Computed values

## elemental ruthenium (Ru), (10-10) facet, t_film = 18.6 Å
r2SCAN meta-GGA results
density of states within about 0.2 eV of the Fermi energy: 1.003 states/eV per atom

## rhombohedral elemental bismuth in No. 166
PBEsol+D3(BJ) results
remark: doubtful
density of states within about 0.2 eV of the Fermi energy: 0.083 states/eV per atom

## 2H-CuScO2, neutral copper antisite on the scandium site (CuSc), vs. pure elements, 32 atoms/cell
DFT (PBE) results
E_form: 7.9 eV

## GaInSb2 in No. 156, (11-20) facet, t_film = 6.7 Å
DFT (PBEsol) results
valence band maximum below the vacuum level: 4.9 eV

## AlMgB4 in No. 71, substitutional gallium on the aluminum site (GaAl), 1/4 substitution
DFT (PBEsol) results
density of states within about 0.4 eV of the Fermi energy: 0.151 states/eV per atom

## GaBN2 in No. 156, (11-20) facet, t_film = 7.2 Å
HSE06@PBE results
theoretical bandgap energy: 3.3 eV

## SnSSe in P63mc, P substituting for Se, under +0.75% of biaxial strain in the (0001) plane (on the ordered crystal's own axes), 1 in 8
DFT-LDA results
remark: doubtful: it includes the strain energy of another functional's geometry
ΔE_sub: 1.8 eV

## Al2Ga2N3P in No. 25, neutral vacant aluminum site (VAl) (next to 2 N), vs. pure elements, 32 atoms/cell
DFT-LDA results
E_form: 3.1 eV

## GaAlIn2O6 in No. 8, neutral vacant oxygen site (VO) (site 4 of 6), 30 atoms per supercell
DFT (PBEsol) results
largest displacement of a host atom: 0.303 angstrom

## copper monochloride (CuCl), (110) slab, around 9 Å in thickness
HSE06 hybrid DFT results
CBM depth below vacuum: 3.7 eV

## calcium molybdenum oxide (CaMoO4) in No. 88, (001) facet, t_film = 11.1 Å
HSE06 hybrid DFT results
theoretical bandgap energy: 4.8 eV
lab value: bulk CaMoO4 (I41/a): band gap = 4.76 eV (single crystal, optical absorption edge)

## TiNbGe4 in F222
DFT (PBEsol) results
volume per atom: 16 Å3/atom

## TiHfN in No. 65, (100) facet, t_film = 3.5 Å
DFT (PBE) results
E_surf: 2.2 J m-2

## Ga2AlPAs2 in No. 44
DFT (PBE) results
volume per atom: 23 Å3/atom

## Cr2ZnO2Se2 in No. 8, neutral vacant selenium site (VSe) (site 1 of 3), 28 atoms per supercell
DFT (PBEsol) results
theoretical HOMO-LUMO gap: 0.049 eV

## SnO2, (001) film, about 8 Å thick
DFT (PBE) results
CBM depth below vacuum: 6.0 eV